[a Pourbaix diagram (r2SCAN, with tabulated energies of ions and oxides)] ordered Ba2.5Sr0.5MgSi2O8 [C2], pH: 7: driving force to decompose in water at pH 7 and 1.23 V = 0.28 eV per atom, share of its atoms other than O and H that dissolve or leave as gas at pH 7 and 1.23 V = 100 %, volume of the solids with oxygen that it turns into at pH 7 and 1.23 V, over its own = 0.0
[a Pourbaix diagram (r2SCAN, with tabulated energies of ions and oxides)] CsTaF6 (cesium hexafluorotantalate(V)) [R-3m], pH: 7: driving force to decompose in water at pH 7 and 1.23 V = 0.35 eV per atom, share of its atoms other than O and H that dissolve or leave as gas at pH 7 and 1.23 V = 88 %, volume of the solids with oxygen that it turns into at pH 7 and 1.23 V, over its own = 0.3
[a Pourbaix diagram (r2SCAN, with tabulated energies of ions and oxides)] Ga16RhSn6SbO40 [P1], pH: 7: driving force to decompose in water at pH 7 and 1.23 V = 0.10 eV per atom, share of its atoms other than O and H that dissolve or leave as gas at pH 7 and 1.23 V = 0.00 %, volume of the solids with oxygen that it turns into at pH 7 and 1.23 V, over its own = 0.9
[a Pourbaix diagram (r2SCAN, with tabulated energies of ions and oxides)] ScAlO3 perovskite [Pnma], pH: 7: driving force to decompose in water at pH 7 and 1.23 V = 0.02 eV per atom, share of its atoms other than O and H that dissolve or leave as gas at pH 7 and 1.23 V = 0.00 %, volume of the solids with oxygen that it turns into at pH 7 and 1.23 V, over its own = 1.6
[a Pourbaix diagram (r2SCAN, with tabulated energies of ions and oxides)] InZr3 [Pmma], pH: 7: driving force to decompose in water at pH 7 and 1.23 V = 8.94 eV per atom, share of its atoms other than O and H that dissolve or leave as gas at pH 7 and 1.23 V = 0.00 %, volume of the solids with oxygen that it turns into at pH 7 and 1.23 V, over its own = 1.9
[a Pourbaix diagram (r2SCAN, with tabulated energies of ions and oxides)] double perovskite barium indium tantalate, pH: 7: driving force to decompose in water at pH 7 and 1.23 V = 0.18 eV per atom, share of its atoms other than O and H that dissolve or leave as gas at pH 7 and 1.23 V = 50 %, volume of the solids with oxygen that it turns into at pH 7 and 1.23 V, over its own = 0.5
[a Pourbaix diagram (r2SCAN, with tabulated energies of ions and oxides)] GaKSe2 [I4/mcm], pH: 7: driving force to decompose in water at pH 7 and 1.23 V = 2.85 eV per atom, share of its atoms other than O and H that dissolve or leave as gas at pH 7 and 1.23 V = 75 %, volume of the solids with oxygen that it turns into at pH 7 and 1.23 V, over its own = 0.2
[a Pourbaix diagram (r2SCAN, with tabulated energies of ions and oxides)] Rb5Mn2O12 [P-1], pH: 7: driving force to decompose in water at pH 7 and 1.23 V = 0.32 eV per atom, share of its atoms other than O and H that dissolve or leave as gas at pH 7 and 1.23 V = 71 %, volume of the solids with oxygen that it turns into at pH 7 and 1.23 V, over its own = 0.2
[a Pourbaix diagram (r2SCAN, with tabulated energies of ions and oxides)] Hf5Ta2C6O2 [R-3m], pH: 7: driving force to decompose in water at pH 7 and 1.23 V = 5.37 eV per atom, share of its atoms other than O and H that dissolve or leave as gas at pH 7 and 1.23 V = 46 %, volume of the solids with oxygen that it turns into at pH 7 and 1.23 V, over its own = 1.4
[a Pourbaix diagram (r2SCAN, with tabulated energies of ions and oxides)] Re2Ag6O8TeSe [P21], pH: 7: driving force to decompose in water at pH 7 and 1.23 V = 0.54 eV per atom, share of its atoms other than O and H that dissolve or leave as gas at pH 7 and 1.23 V = 100 %, volume of the solids with oxygen that it turns into at pH 7 and 1.23 V, over its own = 0.0
[a Pourbaix diagram (r2SCAN, with tabulated energies of ions and oxides)] AlGeAsO6 [P42nm], pH: 7: driving force to decompose in water at pH 7 and 1.23 V = 0.06 eV per atom, share of its atoms other than O and H that dissolve or leave as gas at pH 7 and 1.23 V = 33 %, volume of the solids with oxygen that it turns into at pH 7 and 1.23 V, over its own = 1.3
[a Pourbaix diagram (r2SCAN, with tabulated energies of ions and oxides)] Sn14Ti4RhBiO40 [P-1], pH: 7: driving force to decompose in water at pH 7 and 1.23 V = 0.04 eV per atom, share of its atoms other than O and H that dissolve or leave as gas at pH 7 and 1.23 V = 0.00 %, volume of the solids with oxygen that it turns into at pH 7 and 1.23 V, over its own = 1.0